| compound | space group | case | lab value | functional | remark | result |
|---|---|---|---|---|---|---|
| orthorhombic In3Al2P5 | Imm2 | - | - | r²SCAN | - | energy of formation -0.52 eV per atom |
| tetragonal Tl2FBr | P4/mmm | - | - | SevenNet-0 (machine-learned potential) | - | lowest optical phonon at the zone centre (negative if imaginary) -107.0 cm⁻¹ |
| Pt3Ni3Sn2 | P-4m2 | - | - | PET-OMat-S (machine-learned potential) | - | lowest optical phonon at the zone centre (negative if imaginary) 64.19 cm⁻¹ |
| HfSSe | P3m1 | +3% biaxial strain in the (0001) plane | - | GW (G0W0 from LDA) | - | calculated band gap 1.45 eV |
| cubic RePtNiGa | F-43m | on the lattice of MnPtNiGa | - | r²SCAN | - | calculated band gap 0.00 eV |
| cubic Sr2CaMoO6 | Fm-3m | at 4 GPa | Sr2CaMoO6 (P21/c) at ambient pressure: volume 13.79 Å³/atom (diffraction) | CHGNet 0.3.0 (machine-learned potential) | - | volume 14.1 Å³ per atom |
| tetragonal LaSi2NbO8 | I-4m2 | - | - | GGA-PBE | doubtful | mean electron mass 6.12 electron masses |
| orthorhombic ZrNbPt2 | Amm2 | - | - | r²SCAN | - | density of states within about 0.2 eV of the Fermi level 0.533 states/eV per atom; mean Fermi velocity 3.998 10⁵ m/s |
| orthorhombic In2PAs | Pca21 | - | - | PET-MAD-S 1.6 (machine-learned potential) | - | bulk modulus 59 GPa |
| 2H-tungsten diselenide | P63/mmc | -1.5% biaxial strain in the (0001) plane | unstrained WSe2 (P63/mmc): volume 20.26 Å³/atom (diffraction) | PBE+D3(BJ) | - | volume 19.4 Å³ per atom |
| tetragonal CaPd2Si2 | I4/mmm | - | - | r²SCAN | doubtful: it includes the strain energy of another functional's geometry | energy of formation -0.81 eV per atom |
| monoclinic MgSn3O4 | Cm | +1.2% uniaxial strain along [001] | - | PBE+D3(BJ) | - | volume 16.1 Å³ per atom |
| trigonal Cd6SeS2Te3 | P31m | - | - | r2SCAN+SOC | - | energy of formation -0.64 eV per atom |
| MgSnAs2 | P3m1 | - | - | SevenNet-l3i5 (machine-learned potential) | - | energy of formation -0.28 eV per atom |
| delafossite ScCuO2 | R-3m | +2.4% uniaxial strain along [0001] | - | GGA-PBEsol | - | static permittivity 13.8 |
| CrSi | P63/mmc | spins ferromagnetic | - | GGA-PBE | - | density of states within about 0.4 eV of the Fermi level 0.733 states/eV per atom; spin polarisation near the Fermi level 36.62 %; largest spin moment on one atom 1.923 μB |